First-principles data

PET-OMat-S (machine-learned potential) gives tetragonal MnNi2As in P4/mmm (-2.4% isotropic strain within the (001) plane) an average volume per atom of 11.7 Å^3/atom.
DFT-PBEsol predicts that orthorhombic Bi5As4Te in Immm (under 1 GPa pressure) has an average volume per atom of 27.1 Å^3/atom.
DFT-PBEsol gives tetragonal La2CoNiCu2Si4 in P4mm an average volume per atom of 16.1 Å^3/atom.
optPBE-vdW gives orthorhombic Sc2PSe in Pmmn an average volume per atom of 19.9 Å^3/atom.
DFT (r2SCAN) predicts that C15 uranium dialuminide (remark: doubtful) has an average volume per atom of 19.0 Å^3/atom.
PET-OMat-S+D3(BJ) (machine-learned potential) gives tellurite (tellurium dioxide) (under 8 GPa pressure) an average volume per atom of 13.4 Å^3/atom. In experiments on TeO2 (Pbca) at ambient pressure, the volume is 15.36 Å³/atom (diffraction).
DFT-PBEsol predicts that cubic TaMo2 in Fd-3m has an average volume per atom of 16.7 Å^3/atom.
SevenNet-l3i5 (machine-learned potential) gives X2-Y2SiO5 in C2/c (-1% biaxial strain in the (001) plane) an average volume per atom of 13.7 Å^3/atom. In the lab, unstrained Y2SiO5 (C2/c) shows a volume of 13.83 Å³/atom (diffraction).